Q: What does optB88-vdW give for a neutral N vacancy defect (VN) (site 3 of 4) in monoclinic GaN6Sc4Y in P2/m (relative to the pure elements, supercell of 24 atoms) (remark: doubtful: it includes the strain energy of another functional's geometry)?
A: The defect formation energy is 4.48 eV.

Q: What does r2SCAN+rVV10 give for Zr substituting for Ti (ZrTi) in cubic Co7Ge6Ti4 in Im-3m (1 out of 8)?
A: The substitution energy E_sub is -0.34 eV.

Q: What does r2SCAN meta-GGA give for V3MnGa2C2 in P3m1?
A: The lattice parameter a is 2.919 Å and the cell length c is 12.72 Å.

Q: What does DFT-LDA give for Zr substituting for Ti (ZrTi) in InNTi2 MAX phase (1 out of 16)?
A: The density of states within about 0.4 eV of the Fermi energy is 0.529 states/eV per atom.

Task: estimate the PET-MAD-S 1.6 (machine-learned potential) result for a neutral Pt antisite on the Zn site (PtZn) (9-fold site) in monoclinic PtY2Zn5 in P21/m (relative to the pure elements, supercell of 32 atoms).
Answer: defect formation energy -1.05 eV

Q: What does r2SCAN meta-GGA give for orthorhombic BPdPt2(1 0 0) in Cmcm (6.7 Å thick) (remark: doubtful)?
A: The density of states within about 0.2 eV of the Fermi energy is 0.412 states/eV per atom.

Task: estimate the HSE06 hybrid DFT result for C substituting for B (CB) in cubic B6Co21Ga2 in Fm-3m (1 out of 6) (remark: doubtful: it includes the strain energy of another functional's geometry).
Answer: substitution energy E_sub 0.41 eV

Task: estimate the HSE06 hybrid DFT result for tetragonal Hf5RhSb2(1 0 1) in I4/mcm (7.3 Å thick).
Answer: calculated E_g 0.00 eV

Q: What does HSE06 hybrid DFT give for AlB2-type B2Cr(10-11) (3.9 Å thick)?
A: The calculated E_g is 0.00 eV.
Experimentally, bulk B2Cr (P6/mmm) has a band gap of 0 eV (a metal, no gap).

Q: What does GGA-PBEsol give for a neutral O vacancy defect (VO) (6-fold site) in cubic Ba6HfO8 in Fm-3m (supercell of 30 atoms) (remark: doubtful: the moment doesn't fit the electron count, so bands are partly filled on this k-mesh)?
A: The total spin magnetic moment of the cell is 0.870 Bohr magnetons and the maximum spin magnetic moment on a single atom is 0.027 Bohr magnetons.

Q: What does TM give for a neutral Pd vacancy defect (VPd) in tetragonal MgPdSi2Sr in I-4m2 (supercell of 25 atoms)?
A: The density of states within about 0.4 eV of the Fermi energy is 0.336 states/eV per atom.

Q: What does GAM give for triclinic ordered LaSe0.75S1.25 in P1?
A: The cell volume per atom is 25.7 Å³ per atom.